{"compound": "ordered ZrAl1.5Ga0.5", "space_group": "Fmmm", "method": "DFT (PBEsol)", "formation enthalpy [eV atom⁻¹]": -0.48}
{"compound": "NaAl2TaO6", "space_group": "R-3", "method": "MACE-MPA-0 (machine-learned potential)", "c44 [GPa]": 27.98, "polycrystalline Poisson's ratio ν (Hill average)": 0.317, "longitudinal acoustic velocity (polycrystalline average) [km/s]": 6.361, "transverse elastic wave velocity in the polycrystal [km/s]": 3.292, "elastic Debye temperature θD [K]": 487.9}
{"compound": "AgCu2PSe4", "space_group": "I-42m", "method": "SCAN0", "calculated electronic band gap [eV]": 2.40}
{"compound": "SiBr4", "space_group": "I-43m", "system": "at 2 GPa", "method": "HSE06+D3", "atomic volume [Å³ per atom]": 33.1, "experimental value": "SiBr4 (P21/c) at ambient pressure: volume = 33.91 Å³/atom (147 K, diffraction)"}
{"compound": "Ti3Pd2PtIn3", "space_group": "P-62m", "system": "+2.4% uniaxial strain along [0001]", "method": "r2SCAN meta-GGA", "net magnetic moment μ [μ_B/atom]": 0.22}
{"compound": "Y4Zn3Ga", "space_group": "R-3m", "system": "at 3 GPa", "method": "DFT-LDA", "density of states N(E) averaged over approximately EF ± 0.2 eV [states/eV per atom]": 0.974}
{"compound": "Fe3PtNi2", "space_group": "P3m1", "system": "on the lattice of Ru3PtNi2", "method": "r2SCAN meta-GGA", "net magnetic moment μ [μ_B/atom]": 1.79}
{"compound": "β-Cr2N", "space_group": "P-31m", "system": "+2% uniaxial strain along [1-100]", "method": "PET-OMat-S (machine-learned potential)", "ΔE vs. the undeformed cell [meV per atom]": 2.790, "σ (uniaxial, tension positive) [GPa]": 4.580}
{"compound": "CH4P2Se", "space_group": "P21212", "system": "at 0.5 GPa", "method": "HSE06+D3", "mass per unit volume [g cm⁻³]": 2.035, "mean nearest-neighbour distance [Å]": 1.506, "average distance from the Se site to the atoms in its nearest-neighbour shell [Å]": 1.786}
{"compound": "Ba2MnZn2As2O2", "space_group": "I4/mmm", "system": "spins alternating (101) planes", "method": "WC", "density of states N(E) averaged over approximately EF ± 0.4 eV [states/eV per atom]": 0.155, "maximum atom-resolved spin moment [μ_B]": 4.162}
{"compound": "CrPt3Te8", "space_group": "C2/m", "method": "HSE12s", "maximum atom-resolved spin moment [μ_B]": 3.367}
{"compound": "AlIn2Sb3", "space_group": "Imm2", "system": "+1% uniaxial strain along [100]", "method": "DFT (PBEsol)", "calculated electronic band gap [eV]": 0.00}
{"compound": "NiCu3Al3", "space_group": "R3m", "method": "r2SCAN+rVV10", "calculated electronic band gap [eV]": 0.00}
{"compound": "HgMoO4", "space_group": "P2/c", "method": "AM05", "electron band mass [m0]": 0.92}
{"compound": "orthorhombic V2O5", "space_group": "Pmmn", "system": "+1.5% shear strain between [001] and [010]", "method": "rSCAN", "electron band mass [m0]": 2.73}
{"compound": "HfZn3AlGa2", "space_group": "P1", "method": "HSE06 hybrid DFT", "density of states N(E) averaged over approximately EF ± 0.4 eV [states/eV per atom]": 0.219}